{"compound": "InHf6N4", "space_group": "R-3m", "method": "DFT (PBEsol)", "energy of formation [eV per atom]": -1.44}
{"compound": "Ca2PtO4", "space_group": "Pbca", "method": "r2SCAN meta-GGA", "energy of formation [eV per atom]": -2.18}
{"compound": "Bi2Mg4O9", "space_group": "P-3c1", "method": "r2SCAN meta-GGA", "energy of formation [eV per atom]": -2.04}
{"compound": "Na3Cu3SeS2", "space_group": "Cmcm", "method": "r2SCAN+rVV10", "energy of formation [eV per atom]": -0.76}
{"compound": "AlSi3C3N", "space_group": "P3m1", "method": "r2SCAN meta-GGA", "energy of formation [eV per atom]": -0.60}
{"compound": "Mg4In", "space_group": "I4/m", "method": "r2SCAN meta-GGA", "energy of formation [eV per atom]": -0.07}
{"compound": "KNa8V3O3S9", "space_group": "Cc", "method": "DFT (PBEsol)", "energy of formation [eV per atom]": -1.37}
{"compound": "Ti5Ge2Si", "space_group": "I4/mcm", "method": "r2SCAN meta-GGA", "energy of formation [eV per atom]": -0.76}
{"compound": "pyrostilpnite (Ag3SbS3)", "method": "r2SCAN+rVV10", "energy of formation [eV per atom]": -0.21, "experiment": "Ag3SbS3 (R3c): formation enthalpy -0.209 eV per atom (at 298 K, by electromotive force measurements)"}
{"compound": "SnC2NH8I3", "space_group": "P1", "method": "optB86b-vdW", "energy of formation [eV per atom]": -0.32}
{"compound": "Ag2SiTe3", "space_group": "Cmc2_1", "method": "r2SCAN+rVV10", "energy of formation [eV per atom]": -0.06}
{"compound": "L10 NiPd", "method": "r2SCAN meta-GGA", "energy of formation [eV per atom]": 0.04}
{"compound": "LuSc2N2", "space_group": "P-3m1", "method": "r2SCAN+D4", "energy of formation [eV per atom]": -1.75}
{"compound": "B22P3S4", "space_group": "P-3m1", "method": "r2SCAN meta-GGA", "energy of formation [eV per atom]": -0.36}
{"compound": "LaSiN2H", "space_group": "Pca2_1", "method": "DFT (PBEsol)", "energy of formation [eV per atom]": -1.24}
{"compound": "AgCu2AsSe4", "space_group": "I-42m", "method": "HSE06+D3", "energy of formation [eV per atom]": -0.15}